First-principles data

Within HSE06, tetragonal RuAl2 in No. 139 is found to have a calculated largest eigenvalue gap in the neighborhood of the Fermi level of 0.449 eV and a calculated E_gap (HOMO-LUMO) of 0.449 eV. Experiment gives RuAl2 (Fddd) a band gap of 0.3 eV (polycrystal, 95% dense, Arrhenius fit of resistivity above 500 K).

orthorhombic RuWO5(100) surface in No. 51 (9.6 Å film) was studied in HSE06, where its density of states N(E) averaged over approximately EF ± 0.2 eV equals 0.192 states/eV per atom.

The (110) surface of Ca2ZnO3 in Cmc21 (11.2 Å film) was studied in LDA (remark: doubtful: it includes the strain energy of another functional's geometry), where its surface energy equals 1.40 J m⁻².

Within HSE06, the Ti(Hf) defect in tetragonal Hf4GeSi in No. 124 (1 in 16) is found to have a substitution energy of 0.33 eV.

Co3CuAl2 in P3m1 was studied in PET-OMat-S (machine-learned potential), where its Voigt–Reuss–Hill shear modulus equals 64.19 GPa, its Young's modulus E in the Hill approximation equals 167.2 GPa, its elastic stiffness c11 equals 240.1 GPa, its elastic stiffness c12 equals 103.8 GPa, its elastic stiffness c13 equals 73.51 GPa and its elastic stiffness c33 equals 287.5 GPa.

The Cu(Ni) defect (9-fold site) in monoclinic Hf2TiPt2Ni2As4 in No. 6 (1 in 6) was studied in r²SCAN, where its density of states N(E) averaged over approximately EF ± 0.4 eV equals 0.338 states/eV per atom.

V2GaC MAX phase was studied in r²SCAN, where its volume per atom equals 11.8 A^3/atom.

Within PBEsol, orthorhombic VWAsP in No. 31 is found to have an incompressibility of 192 GPa.